| Compound | Space group | System | Theory | Remark | Result | experimental value |
|---|---|---|---|---|---|---|
| MgCd5S6 | Cm | -2.4% biaxial strain in the (010) plane | HSE06 | - | theoretical VBM–CBM gap 2.4 eV | - |
| Cd₂ZnTe₃ | P3m1 | biaxial ε_∥ = -0.5%, (0001) plane | r2SCAN | without LO-TO splitting | ω_max(Γ) 179 cm-1 | - |
| NaCl-type yttrium antimonide | - | - | PBEsol | - | volume per atom 29 Å³/atom | volume 29.28 Å³/atom (diffraction) |
| ZnPbSn₂P₃Sb | P1 | - | r2SCAN | - | volume per atom 27 Å³/atom | - |